Computed values

formula; symmetry; case; experimental value; method; remark; result
fcc Li; -; -; Li (phase not stated): Poisson's ratio = 0.359 (83 K); GGA-PBE; -; "elastic constant C44 11.34 GPa; Poisson's ratio (Hill average) 0.321"
AlBP2; P3m1; -; -; GGA-PBEsol; -; elastic Debye temperature 688.7 K
LaRh2Si2; I4/mmm; -; -; r²SCAN; -; resistivity times mean free path, ρλ (along c) 11.00 10⁻¹⁶ Ω m²
Cu2MoRu; P4/mmm; -; -; GGA-PBEsol; -; "resistivity times mean free path, ρλ (mean over directions) 7.391 10⁻¹⁶ Ω m²; resistivity times mean free path, ρλ (in the basal plane) 5.418 10⁻¹⁶ Ω m²; resistivity times mean free path, ρλ (along c) 27.23 10⁻¹⁶ Ω m²; Poisson's ratio (Hill average) 0.351; longitudinal speed of sound in a polycrystal 5.692 km/s; transverse speed of sound in a polycrystal 2.724 km/s"
ZrTiC; R3m; -; -; GGA-PBEsol; -; volume 14.7 Å³ per atom
TiAl; P-3m1; -; -; GGA-PBE; -; "density of states within about 0.2 eV of the Fermi level 0.753 states/eV per atom; mean Fermi velocity 3.710 10⁵ m/s"
MoVC2; R3m; -; -; r²SCAN; -; "density 5.903 g/cm³; mean distance to the nearest neighbour 1.967 Å; lattice constant a 3.228 Å; lattice constant c 15.98 Å; mean distance from the V site to its 4 nearest neighbours 1.953 Å"
W2IrCu; Pmm2; -; -; GGA-PBEsol; -; volume 14.2 Å³ per atom
sphalerite-type CdTe; -; -0.5% biaxial strain in the (110) plane; -; Stillinger-Weber (force field); -; "energy relative to the unstrained cell 0.298 meV/atom; mean in-plane stress, positive in tension -0.278 GPa"
LiCu2Al; Fm-3m; -; -; GGA-PBEsol; -; "density 5.488 g/cm³; mean distance to the nearest neighbour 2.510 Å; lattice constant a 5.798 Å; mean distance from the Cu site to its 8 nearest neighbours 2.510 Å"
K2PtBr4; P4/mmm; -2% biaxial strain in the (001) plane; -; LAK; -; mean electron mass 0.61 electron masses
CuInO2; P6_3/mmc; on the lattice of CuGaO2; -; HSE; -; calculated band gap 2.42 eV
c-BN; -; at 4 GPa; BN (F-43m) at ambient pressure: volume = 5.91 Å³/atom (diffraction); r²SCAN; -; volume 5.8 Å³ per atom
MoSi2-type Ti2Pd; I4/mmm; -0.75% biaxial strain in the (001) plane; -; MEAM (force field); doubtful: it relaxed to a cell whose proportions differ from the given one's by over 8%; lowest optical phonon at the zone centre (negative if imaginary) 189.8 cm⁻¹
AlB2-type NbB2; P6/mmm; -; -; GGA-PBEsol; -; bulk modulus 303 GPa
TiCoCuAl; P4mm; -; -; GGA-PBEsol; -; "elastic constant C13 136.4 GPa; elastic constant C33 216.7 GPa; elastic constant C44 102.2 GPa; Drude plasma energy (mean over directions) 4.189 eV; Drude plasma energy (in the basal plane) 4.428 eV; Drude plasma energy (along c) 3.664 eV"
B1 HfC; -; +2% biaxial strain in the (001) plane, other dimensions held; -; GGA-PBEsol; -; "resistivity times mean free path, ρλ (along c) 28.88 10⁻¹⁶ Ω m²; energy relative to the unstrained cell 18.27 meV/atom; mean in-plane stress, positive in tension 11.36 GPa"
C54 TiSi2; Fddd; -; plasma energy = 4.2 eV (Drude fit to optical constants); r²SCAN; -; "density of states within about 0.2 eV of the Fermi level 0.342 states/eV per atom; Drude plasma energy (mean over directions) 5.348 eV; resistivity times mean free path, ρλ (mean over directions) 11.97 10⁻¹⁶ Ω m²"
zinc blende ZnO; -; -1.2% uniaxial strain along [110]; "unstrained ZnO (P63mc): shear modulus = 44.2 GPa, Young's modulus = 122 GPa (single crystal); unstrained ZnO (wurtzite, P63mc): hole mass = 0.59 m_e (single value)"; GGA-PBEsol; -; "hole mass (harmonic mean over directions) 0.342 m_e; shear modulus (Hill average) 38.40 GPa; Young's modulus (Hill average) 106.1 GPa; energy relative to the unstrained cell 0.749 meV/atom; uniaxial stress, positive in tension -1.273 GPa"
chalcopyrite CuInS2; -; -; volume = 21.04 Å³/atom (diffraction); PET-OMAD-S (machine-learned potential); -; volume 20.8 Å³ per atom
KCuTe; P4/nmm; -; -; HSE; -; calculated band gap 1.81 eV
fcc Ir; Fm-3m; at 2.5 GPa; Ir (Fm-3m): product of resistivity and mean free path = 3.8 10⁻¹⁶ Ω m² (film, 295 K, by Fuchs' model, Fuchs-Sondheimer fit of resistivity against thickness); r²SCAN; -; "density of states within about 0.2 eV of the Fermi level 0.868 states/eV per atom; mean Fermi velocity 8.248 10⁵ m/s; Drude plasma energy (mean over directions) 10.85 eV; resistivity times mean free path, ρλ (mean over directions) 3.722 10⁻¹⁶ Ω m²"
Nb2ZrC3; P-3m1; -; -; GGA-PBEsol; -; "resistivity from phonons at 300 K (in the basal plane) 22.62 μΩ cm; resistivity from phonons at 300 K (along c) 21.86 μΩ cm; electron-phonon coupling constant λ 0.627; electrons' mean free path at 300 K 5.124 nm"
TaTi2C2N; P-3m1; -; -; PET-OMat-S (machine-learned potential); -; "shear modulus (Hill average) 165.5 GPa; Young's modulus (Hill average) 410.9 GPa; elastic constant C11 481.6 GPa; elastic constant C12 155.4 GPa; elastic constant C13 163.9 GPa; elastic constant C33 453.6 GPa"
zinc blende BP; F-43m; +2.4% uniaxial strain along [111]; unstrained BP (F-43m): volume = 11.77 Å³/atom (diffraction); GGA-PBEsol; -; volume 11.8 Å³ per atom
hcp Hf; P63/mmc; at 3 GPa; -; GGA-PBE; -; "density of states within about 0.2 eV of the Fermi level 0.775 states/eV per atom; mean Fermi velocity 3.705 10⁵ m/s"
ZnGeN2; R-3m; -2.4% biaxial strain in the (0001) plane; -; GGA-PBE; -; "energy relative to the unstrained cell 17.80 meV/atom; mean in-plane stress, positive in tension -12.65 GPa"
Ba2PI; R-3m; -; -; PET-OMAD-S (machine-learned potential); without LO-TO splitting; top optical phonon 199 cm⁻¹
TaV2B6; R-3m; -; -; revTPSS; doubtful: it includes the strain energy of another functional's geometry; energy of mixing from TaB2 and VB2 in the P6/mmm structure 22.30 meV/atom
ordered Mg0.5Zn0.5Se; P3m1; -; -; GGA-PBE; -; calculated band gap 1.69 eV
Na; Im-3m; at 2 GPa; Na (Im-3m) at ambient pressure: volume = 39.49 Å³/atom (293 K, diffraction); DFT-LDA; -; volume 28.2 Å³ per atom
CoAuAl2; Fm-3m; on the lattice of CoCuAl2; -; GGA-PBEsol; -; net moment 0.00 μB per atom